| Compound | Symmetry | System | Method | Remark | Result | measured |
|---|---|---|---|---|---|---|
| Tm5H4F11 | P-3m1 | - | HSE06 | 4f levels left out | calculated smallest valence-to-conduction band separation at the same k-point 5.69 eV; calculated SOC-corrected band gap 5.58 eV | - |
| ordered Hf₀.₅Ti₀.₅V₂ | R3m, No. 160 | - | r2SCAN | - | density 7.47 g/cc; energy relative to the most stable decomposition products 78 meV/atom; atomization energy per atom 4.88 eV atom⁻¹; density of states at the Fermi level 1.37 per eV per atom | - |
| Ca₅Ga₆O₁₄ | Cmc2₁, No. 36 | - | r²SCAN, quasi-harmonic to first order | - | r²SCAN orientation-averaged coefficient of linear thermal expansion at 300 K 6.5 10⁻⁶/K; average linear thermal expansion coefficient from 300 to 1000 K calculated with r2SCAN 7.9 10⁻⁶/K; r2SCAN-calculated mean Grüneisen constant at 300 K 0.86; isochoric temperature derivative of pressure at 300 K from r2SCAN 2.03 MPa/K | - |
| RhGa₅ | I4/mcm, No. 140 | - | isotropic Eliashberg theory in PBEsol | - | isotropic Eliashberg Tc 3.2 K | - |
| LiGaWMo₂O₈ | Cm, No. 8 | - | r²SCAN with the gap of HSE06, with independent particles | - | imaginary refractive index k of the film at 633 nm 0.00; index of refraction of the film at 633 nm 2.54 | - |
| Co₃Pd₂O₉ | P1̄, No. 2 | - | r2SCAN | - | ΔEf -0.9 eV atom⁻¹ | - |
| ordered Sr₀.₁₂₅Ca₀.₈₇₅SbS₂F | P1, No. 1 | - | r2SCAN | - | electronic dielectric permittivity εel (r2SCAN meta-GGA) 8.07 | - |
| CsNi₂CoO₆ | P3̄1m, No. 162 | - | r²SCAN+U+rVV10 | - | calculated smallest valence-to-conduction band separation at the same k-point 1.99 eV | - |
| Cu4TiSe4 | R3m | temperature: 300 | Boltzmann equation in PET-MAD, on a structure that the potential relaxed and DFT didn't | - | direction-averaged lattice thermal conductivity at 300 K from the phonon BTE with a machine-learning interatomic potential 1.49 W/m·K; maximum directional lattice thermal conductivity κ_lat at T = 300 K (BTE with MLIP force constants) 1.64 W/m·K; lowest principal lattice thermal conductivity (LTC) at 300 K from a phonon BTE calculation with a machine learning potential (MLP) 1.19 W/m·K; highest-to-lowest directional ratio of lattice thermal conductivity κl at 300 K obtained by solving the BTE with a machine learning potential (MLP) 1.37; directionally averaged lattice thermal conductivity κL of the isotopically pure crystal at 300 K from the phonon BTE with an ML potential 1.51 W/m·K; mode-averaged relative phonon linewidth ⟨Γ/ω⟩ (MLFF + BTE, 300 K) 4.91 % | - |
| TlV₃O₈ | P2₁/m, No. 11 | (0 1 1) facet | r2SCAN | - | surface energy 0.4 J/m2 | - |
| La2MgO4 | Pbam | - | r2SCAN | - | V/N 15 Å^3/atom | - |
| bismuth nickel manganese oxide | P2₁/c, No. 14 | - | HSE06, on the structure from r²SCAN+U, of the electrons alone, at long wavelengths | - | refractive index n (HSE06) 2.705; Δn (HSE06) 0.086 | - |
| TlNbO₂F₂ | Amm2, No. 38 | - | r²SCAN+rVV10 | - | V/N 16 Å^3/atom | - |
| cubic lanthanum oxide | - | - | HSE06 | - | V/N 18 Å^3/atom | volume = 18.62 Å³/atom (diffraction) |
| ordered PbZr₀.₇₅Ti₀.₂₅O₃ | I4mm, No. 107 | - | Meep, on r²SCAN with the gap of HSE06 | - | extinction ratio of the wire-grid polariser at a wavelength of 248 nm 13.5 dB; transmission of the wire grid at 248 nm 52 % | - |
| rocksalt scandium antimonide | Fm3̄m, No. 225 | spin-orbit: if heavy | Ziman's formula (on r²SCAN's electron-phonon coupling, with PBEsol's spin-orbit correction) | - | temperature coefficient of the phonon-limited resistivity at 300 K (r2SCAN, with any spin-orbit correction) 0.373 % per K | - |
| Tb₂GeH₃ | Cmcm, No. 63 | - | r2SCAN | - | V/N 14 Å^3/atom | - |
| alpha-germanium telluride | - | - | HSE06 with spin-orbit coupling where it matters, averaged at 300 K, over all directions | - | average effective mass of holes with the HSE06 hybrid functional 0.20 m_e | hole mass = 0.3 m_e (2e+20 carriers per cm³, density-of-states) |
| Sc₂SnN | P6₃/mmc, No. 194 | - | r2SCAN | - | V/N 17 Å^3/atom | - |
| LiHf₃N₄ | I4/mmm, No. 139 | - | r2SCAN | - | reflectance difference between polarizations at 555 nm 14 points | - |
| Cu₃AuO₂ | I4₁32, No. 214 | temperature: 300 | Boltzmann equation in PET-MAD, on a structure that the potential relaxed and DFT didn't | - | coherence (tunnelling) conductivity normalised to total κL at 300 K (BTE, MLIP force constants) 20.68 %; relative contribution of four-phonon processes to the scattering of heat-carrying modes at 300 K, from the Boltzmann transport equation with a machine-learned potential 17.4 %; phonon mean free path at 50% cumulative lattice thermal conductivity at 300 K (BTE, machine-learning potential) 4.9 nm; phonon thermal conductivity along a at 300 K from the BTE with MLIP force constants 1.71 W/m·K; κph,b (300 K, MLIP + BTE) 1.71 W/m·K; κph ∥ c (300 K, BTE, ML potential) 1.71 W/m·K | - |
| titanium digermanide | P6₂22, No. 180 | (0001) facet | r2SCAN | - | surface energy 1.6 J/m2 | - |
| GaSiAsSe | R3m | - | r²SCAN+rVV10 | - | density 4.41 g/cc; energy relative to the most stable decomposition products 33 meV/atom; atomization energy per atom 3.78 eV atom⁻¹ | - |
| Y₂CF₂ | P6₃mc, No. 186 | - | r2SCAN | - | density 5.11 g/cc; energy relative to the most stable decomposition products 26 meV/atom; atomization energy per atom 6.20 eV atom⁻¹ | - |